First-principles data

Calculations on BiSb3SeTe5 (Cm) with DFT (PBE) yield a calculated smallest direct gap of 0.384 eV. Calculations on a 2D form of HfS₄Zr (P2/m) (2-layer stack) with vdW-DF-cx yield a calculated smallest direct gap of 0.964 eV. Calculations on the (112̄0) CdSe₂Zn surface (P3m1) (8.3 Å slab) with HSE06@PBE yield a calculated smallest direct gap of 2.661 eV. In the lab, bulk CdSe2Zn (alloy, F-43m) shows a band gap of 2.1 eV (experimental value quoted from Adachi's 2009 compilation). With PBE+D3(BJ), we obtain for the (110) surface of CsKS (F-43m) (13.7 Å film) a calculated smallest direct gap of 1.850 eV. Calculations on the (112̄0) GeSSeSn surface (R3m) (6.0 Å slab) with HSE06@PBE yield a calculated smallest direct gap of 1.728 eV. Calculations on the (112̄0) STeZn₂ surface (R3m) (6.2 Å slab) with PBE+D3 yield a calculated smallest direct gap of 2.198 eV. With PBE0@PBE, we obtain for GeO₄Si (Pmn2₁) a calculated smallest direct gap of 5.616 eV. Calculations on the (110) rutile titania surface (P4₂/mnm) (6.5 Å slab) with PBE+U yield a calculated smallest direct gap of 2.785 eV. Measurements on bulk TiO2 (rutile, P42/mnm) find a smallest direct gap of 3.2 eV.